{"formula": "rock-salt silver(I) bromide", "sg": "Fm-3m, cubic", "case": "neutral interstitial bromine, 32-atom supercell, Ag-rich conditions", "xc": "PET-OMat-S (machine-learned potential)", "formation energy [eV]": 1.6}
{"formula": "ZrPtS₂Se₂", "sg": "Pm, monoclinic", "case": "2D form, 1 monolayer", "xc": "rev-vdW-DF2", "remark": "doubtful", "electron affinity [eV]": 5.4}
{"formula": "Sn₂Si₃Ge₅", "sg": "C2, monoclinic", "xc": "PET-OMat-S (machine-learned potential)", "volume [Å³/atom]": 25}
{"formula": "AgAlSSe", "sg": "Cc, monoclinic", "case": "(0 1 0) face, 8.3 Å thick film", "xc": "PBE0@PBE", "electron affinity [eV]": 3.4}
{"formula": "SnGeO₄", "sg": "Cmmm, orthorhombic", "xc": "PBEsol", "volume [Å³/atom]": 11}
{"formula": "β-gallium(II) selenide", "case": "2D form, 1 monolayer", "xc": "PBE+D3(BJ)", "ionization potential [eV]": 5.8, "measured": "GaSe (P-6m2): ionisation energy 5.4 eV (ultraviolet photoemission in ultrahigh vacuum)"}
{"formula": "Zr₃Si₅C₈", "sg": "P-4, tetragonal", "case": "phosphorus on the silicon site (site 4 of 4), site fraction 1/10", "xc": "PBEsol", "remark": "doubtful: it includes the strain energy of another functional's geometry", "substitution energy [eV]": 1.2}
{"formula": "ZrSnS₄", "sg": "P2/m, monoclinic", "xc": "TPSS", "remark": "doubtful: it includes the strain energy of another functional's geometry", "formation energy [eV/atom]": -0.9}